Simulation summary

La2ScAlO6 in I4/m, +1% biaxial strain in the (001) plane; MACE-MPA-0 (machine-learned potential); V/N: 12.4 Å³/atom
Ba1 O6 Sn1 Sr1 Ti1 in Pmmm, No. 47; PET-OMat-S+D3(BJ) (machine-learned potential); V/N: 13.2 Å³/atom
R8 Si in R-3; DFT-LDA; V/N: 17.4 Å³/atom; vs expt.: Si (Fd-3m): volume = 20.02 Å³/atom (298 K, diffraction)
α-quartz SiO2; non-SCC DFTB (tight binding); V/N: 12.3 Å³/atom; vs expt.: volume = 13.03 Å³/atom (diffraction)
Hf1 O6 Pb2 Ti1 in P4mm, No. 99; MACE-MPA-0 (machine-learned potential); V/N: 14.0 Å³/atom
Bi1 Nb1 Sn1 in Cc, No. 9; DFT (PBE); V/N: 23.8 Å³/atom
Al2 Ga1 In1 O6 in R32, No. 155, R32 order with 100% unlike pairs; SevenNet-0 (machine-learned potential); V/N: 10.2 Å³/atom
Ge1 O4 Si1 in Pmn21, No. 31; rigid-ion Morse (force field); V/N: 8.9 Å³/atom
Ge1 Si1 Ta1 in I4mm, No. 107; r2SCAN meta-GGA; V/N: 15.3 Å³/atom
Ag in Fm-3m, No. 225, -1.5% uniaxial strain along [110]; DFT (PBEsol); V/N: 16.6 Å³/atom; vs expt.: unstrained Ag (Fm-3m): volume = 16.87 Å³/atom (diffraction)
TiSnS2Se2 in C2/m, +1% uniaxial strain along [010]; PBE+D3(BJ); V/N: 22.2 Å³/atom
Cl1 H2 Y1 in P6/mmm, No. 191; DFT (PBEsol); V/N: 16.2 Å³/atom
Mo1 Se8 Ta2 W1 in P3m1, No. 156, -0.75% uniaxial strain along [11-20]; PBE+D3(BJ); V/N: 20.4 Å³/atom
Ca1 O6 Pb1 Zr2 in P4/mmm, No. 123; DFT-LDA; V/N: 13.6 Å³/atom
Al1 N2 Sc1 in P4/mmm, No. 123, -2% uniaxial strain along [100]; RPBE; V/N: 10.3 Å³/atom
2H-WSe2 in P63/mmc, No. 194, -1.2% uniaxial strain along [0001]; GFN1-xTB (tight binding); V/N: 18.7 Å³/atom; vs expt.: unstrained WSe2 (P63/mmc): volume = 20.15 Å³/atom (diffraction)